{"compound": "cristobalite-like GeSe2", "space_group": "I-42d, no. 122", "method": "DFT-PBEsol", "unit-cell parameter a [Å]": 5.788, "c-axis length [Å]": 9.610, "volumetric mass density [g/cm^3]": 4.757, "mean NN distance [Å]": 2.377, "average distance between Ge and its 4 nearest neighbours [Å]": 2.377, "lab value": "a = 5.731, c = 9.691 Å (powder X-ray diffraction); GeSe2 (amorphous): density 4.16 g/cm³ (293 K)"}
{"compound": "AgCuPdSn", "space_group": "Pmn21, no. 31", "method": "DFT-PBEsol", "unit-cell parameter a [Å]": 4.526, "unit-cell parameter b [Å]": 4.987, "c-axis length [Å]": 5.630, "volumetric mass density [g/cm^3]": 10.36, "mean NN distance [Å]": 2.749, "average distance between Cu and its 12 nearest neighbours [Å]": 2.818}
{"compound": "ClCrP", "system": "2D sheet", "method": "rev-vdW-DF2", "unit-cell parameter a [Å]": 3.471, "mean NN distance [Å]": 2.352, "geometric thickness (center to center of the outermost atoms) [Å]": 2.603}
{"compound": "Bi2Zn", "space_group": "I4/mmm, no. 139", "method": "DFT-r2SCAN", "unit-cell parameter a [Å]": 3.660, "c-axis length [Å]": 12.47, "volumetric mass density [g/cm^3]": 9.606, "mean NN distance [Å]": 3.024, "average distance between Bi and its 4 nearest neighbours [Å]": 3.024}
{"compound": "GeS4Sb2", "system": "2D sheet", "method": "rev-vdW-DF2", "unit-cell parameter a [Å]": 3.843, "mean NN distance [Å]": 2.656, "geometric thickness (center to center of the outermost atoms) [Å]": 10.06}
{"compound": "full-Heusler AlFe2V", "method": "DFT-PBEsol", "unit-cell parameter a [Å]": 5.637, "volumetric mass density [g/cm^3]": 7.030, "mean NN distance [Å]": 2.441, "average distance between V and its 8 nearest neighbours [Å]": 2.441, "lab value": "a = 5.76 Å"}
{"compound": "BiSbTe3", "system": "2D sheet", "method": "PBE+D3(BJ)", "unit-cell parameter a [Å]": 4.293, "mean NN distance [Å]": 3.051, "geometric thickness (center to center of the outermost atoms) [Å]": 7.499}
{"compound": "InTe", "system": "sheet", "method": "r²SCAN+D3(BJ)", "unit-cell parameter a [Å]": 4.312, "mean NN distance [Å]": 2.814, "geometric thickness (center to center of the outermost atoms) [Å]": 5.542}
{"compound": "ordered InSe0.5S0.5", "system": "2D sheet", "method": "PBE+D3(BJ)", "unit-cell parameter a [Å]": 3.936, "mean NN distance [Å]": 2.594, "geometric thickness (center to center of the outermost atoms) [Å]": 5.284}
{"compound": "S2V", "system": "2D sheet, bilayer, one layer rotated by 180°, S at the hollow site", "method": "PBE+D3(BJ)", "unit-cell parameter a [Å]": 3.139, "mean NN distance [Å]": 2.341, "geometric thickness (center to center of the outermost atoms) [Å]": 8.674, "vertical separation of the two layer centers [Å]": 5.689}
{"compound": "GaS", "system": "sheet, two layers, parallel, S over Ga", "method": "PBE+D3(BJ)", "unit-cell parameter a [Å]": 3.606, "mean NN distance [Å]": 2.356, "geometric thickness (center to center of the outermost atoms) [Å]": 12.39, "vertical separation of the two layer centers [Å]": 7.726}
{"compound": "CTa", "space_group": "P63mc, no. 186", "method": "DFT-PBEsol", "unit-cell parameter a [Å]": 3.399, "c-axis length [Å]": 10.99, "volumetric mass density [g/cm^3]": 11.65, "mean NN distance [Å]": 2.065, "average distance between Ta and its 4 nearest neighbours [Å]": 2.075, "lab value": "CTa (face-centred cubic, Fm-3m): density 14.3 g/cm³"}
{"compound": "S2Ta", "system": "2D sheet, parallel bilayer, S-on-S stacking", "method": "r²SCAN+D3(BJ)", "unit-cell parameter a [Å]": 3.369, "mean NN distance [Å]": 2.466, "geometric thickness (center to center of the outermost atoms) [Å]": 9.514, "vertical separation of the two layer centers [Å]": 6.478}
{"compound": "SeTeZr", "system": "2D sheet, two stacked monolayers, same orientation, tellurium over hollow sites", "method": "PBE+D3(BJ)", "unit-cell parameter a [Å]": 3.749, "mean NN distance [Å]": 2.761, "geometric thickness (center to center of the outermost atoms) [Å]": 10.13, "vertical separation of the two layer centers [Å]": 6.582}
{"compound": "HgMgPtSi", "space_group": "P63mc, no. 186", "method": "DFT-PBE", "unit-cell parameter a [Å]": 4.322, "c-axis length [Å]": 9.045, "volumetric mass density [g/cm^3]": 10.17, "mean NN distance [Å]": 2.687, "average distance between Hg and its 11 nearest neighbours [Å]": 2.943}
{"compound": "As2Ta", "space_group": "C2/m, no. 12", "method": "DFT-PBE", "unit-cell parameter a [Å]": 9.444, "unit-cell parameter b [Å]": 3.421, "c-axis length [Å]": 7.843, "volumetric mass density [g/cm^3]": 9.986, "mean NN distance [Å]": 2.624, "lattice angle β of the conventional cell [deg]": 119.7, "lab value": "a = 9.343, b = 3.386, c = 7.762 Å (monoclinic C2/m, X-ray powder diffraction, on the paper's own axes), density 10.34 g/cm³ (NbAs2 type, X-ray density, X-ray diffraction)"}